How well do first-principles methods describe Eu2Te4O11 (C2/c)?

### Volume
| source | value | notes |
|---|---|---|
| experiment | 14.77 Å³/atom | diffraction |
| r2SCAN meta-GGA | 15.08 Å³/atom | calculated |